DFT results

HfTi2N3 (space group Immm) / r2SCAN / volume 10.3 Å³ per atom
BaV4O9 (space group P4/n) / r2SCAN+U / energy of formation -2.65 eV per atom
Cu2MgHfO4 (space group P2/m) / r2SCAN, at 300 K with vibrations / volume at 300 K with vibrations by r2SCAN 12.57 Å³ per atom
AgBS$_{2}$ (space group R3c) / HSE06 / calculated least direct gap 2.84 eV / calculated band gap with spin-orbit coupling 2.78 eV
KSc(CN$_{2}$)$_{2}$ (space group Pbcn), temperature: 300 / HSE06 / lattice thermal conductivity in its best direction at 300 K by the Boltzmann equation in HSE06 2.85 W/(m K) / mean lattice thermal conductivity with one isotope of each element at 300 K by the Boltzmann equation in HSE06 2.52 W/(m K) / share of the heat-carrying phonons' scattering that is by four-phonon collisions at 300 K by the Boltzmann equation in HSE06 26.6 % / free path beyond which half of the heat is carried at 300 K by the Boltzmann equation in HSE06 12.8 nm / lattice thermal conductivity along a at 300 K by the Boltzmann equation in HSE06 2.77 W/(m K) / lattice thermal conductivity along b at 300 K by the Boltzmann equation in HSE06 1.89 W/(m K)
W$_{2}$ReC$_{3}$ (space group P-6m2) / Meep, on r2SCAN / wire-grid extinction ratio at 365 nm 58.9 dB / wire-grid transmittance at 365 nm 58 %
Pd$_{2}$Ga (space group Pnma) / r2SCAN / resistivity at 300 K of a square wire 8 nm wide in r2SCAN 22.3 μΩ cm
KBiS2 (space group R-3m) / r2SCAN+rVV10 / volume 26.8 Å³ per atom [measured: volume 27.18 Å³/atom (293 K, diffraction)]
Te$_{3}$Se (space group P3$_{1}$21) / r2SCAN+rVV10 / energy of formation -0.01 eV per atom
SrGeO3 (space group Pm-3m) / Boltzmann equation in the hybrid HSE06 / share of the lattice thermal conductivity that is tunnelling between modes at 300 K by the Boltzmann equation in HSE06 7.01 % / ratio of the best direction's lattice thermal conductivity to the worst's at 300 K by the Boltzmann equation in HSE06 1.00 / lattice thermal conductivity in its worst direction at 300 K by the Boltzmann equation in HSE06 8.69 W/(m K) / mean width of the phonons, as a share of their frequency, at 300 K by the Boltzmann equation in HSE06 3.28 % / mean lattice thermal conductivity in HSE06 at 300 K 8.7 W/(m K)
PbBi2Te4 (space group R-3m) / HSE06+D3 / net moment 0.00 μB per atom
LiMg2Ga (space group Fm-3m) / r2SCAN / energy of formation -0.20 eV per atom
SrScRhO$_{4}$ (space group Pnma) / r2SCAN / shear modulus 92 GPa / Young's modulus 234 GPa
SrRhSi$_{3}$ (space group I4mm) / r2SCAN / bulk modulus 105 GPa
LiCaTiTaO$_{6}$ (space group P2$_{1}$) / Meep, on r2SCAN with the gap of HSE06 / efficiency of a flat lens's zone at 365 nm 75 %
sodium tin bromide (NaSnBr₃) (space group #161), (11-20)-oriented surface / r2SCAN+rVV10 / surface energy 0.21 J/m²
Ti$_{3}$HgCd (space group I4mm) / PBEsol / bulk modulus 113 GPa
Pt3SnS (space group Pm-3m), (100) surface / r2SCAN / surface energy 0.07 J/m²
Cs$_{3}$AgZnGaSb$_{3}$ (space group Pmn2$_{1}$) / HSE06+D3 / calculated band gap 0.00 eV
Mg$_{2}$IrTcO$_{6}$ (space group Pc) / r2SCAN / volume 10.5 Å³ per atom
AgBO$_{2}$ (space group Cc) / r2SCAN / density 4.38 g/cm³ / energy above competing phases 63 meV/atom / cohesive energy 5.31 eV/atom
NaLaHg$_{2}$Ti$_{4}$O$_{12}$ (space group Imm2) / r2SCANh / calculated least direct gap 3.04 eV / calculated band gap with spin-orbit coupling 2.98 eV / density 6.91 g/cm³ / energy above competing phases 26 meV/atom
LaAlTeO$_{6}$ (space group P312), temperature: 300 / HSE06 / lattice thermal conductivity along c at 300 K by the Boltzmann equation in HSE06 7.39 W/(m K)
LiBO$_{2}$ (space group P2$_{1}$) / r2SCAN / volume 9.4 Å³ per atom [measured: LiBO2 (P21/c): volume 9.26 Å³/atom (diffraction)]